Calculated properties

Q: What does PBE+D3(BJ) give for CuSbF2I2 (P4mm)?
A: The volumetric mass density is 5.901 g/cm³, the mean NN distance is 2.431 angstrom, the unit-cell parameter a is 3.918 angstrom, the lattice parameter c is 8.747 angstrom and the avg. 1NN shell distance (I site) is 2.777 angstrom.

Q: What does DFT (r2SCAN) give for GeTi3O8 (Pmmm)?
A: The volumetric mass density is 4.671 g/cm³, the mean NN distance is 1.931 angstrom, the unit-cell parameter a is 2.932 angstrom, the b-axis lattice constant is 6.450 angstrom, the lattice parameter c is 6.470 angstrom and the ⟨d_NN⟩ (Ge site, 6-fold coordination) is 1.920 angstrom.

Q: What does DFT (r2SCAN) give for Pb₂WO₅ (C2/m, monoclinic)?
A: The volumetric mass density is 7.966 g/cm³, the mean NN distance is 1.987 angstrom, the unit-cell parameter a is 14.28 angstrom, the b-axis lattice constant is 5.841 angstrom, the lattice parameter c is 7.385 angstrom and the angle β between the conventional lattice vectors a and c is 113.4 degrees.
In the lab, Pb2WO5 (C2/m) shows a = 14.213, b = 5.801, c = 7.348 Å (single crystal, 297 K, single-crystal X-ray diffraction, on the paper's own axes).

Task: estimate the DFT (PBEsol) result for ordered Cd₀.₂₅Mg₀.₇₅O (Cm, monoclinic).
Answer: volumetric mass density 4.019 g/cm³, mean NN distance 2.000 angstrom, unit-cell parameter a 10.52 angstrom, b-axis lattice constant 6.717 angstrom, lattice parameter c 7.833 angstrom and angle β between the conventional lattice vectors a and c 131.9 degrees